First-principles data

| Compound | Space group | Method | Bulk modulus [GPa] | lab value |
|---|---|---|---|---|
| In5N2PAs2 | Cm | PET-OMat-S (machine-learned potential) | 68 | - |
| Ga2SeTe2 | Imm2 | MACE-MPA-0 (machine-learned potential) | 27 | Ga2SeTe2 (defect zincblende, aperiodic 2D vacancy structures, F-43m): bulk modulus 38 GPa (powder, 300 K, high-pressure X-ray diffraction in diamond anvil cell) |
| BaY2O4 | Fd-3m | PBEsol | 113 | - |
| RhPtGe | F-43m | PBEsol | 211 | - |
| BaCu2Si | R-3m | MACE-MPA-0 (machine-learned potential) | 56 | - |
| ZrPt2Ga | P63/mmc | HSE06 | 194 | - |
| SnPtSe4 | Imma | PET-MAD-S 1.6 (machine-learned potential) | 40 | - |
| Cu2O3 | Fdd2 | PET-OMAD-S (machine-learned potential) | 104 | - |
| Lu2AlInO6 | P21/c | PBEsol | 186 | - |
| Cs2NaLiZn2Se4 | C222 | LC-ωPBE | 28 | - |
| MgWF6 | Fm-3m | LDA | 99 | - |
| YCu4In | F-43m | r2SCAN | 114 | - |
| BaZnIn3 | I-4m2 | HSE06 | 40 | - |
| Zr3PdAl3Ge2 | P-62m | PBEsol | 133 | - |
| GaAlBAs3 | Imm2 | PBEsol | 86 | - |
| In4Bi3Se | I-42m | PBEsol | 36 | - |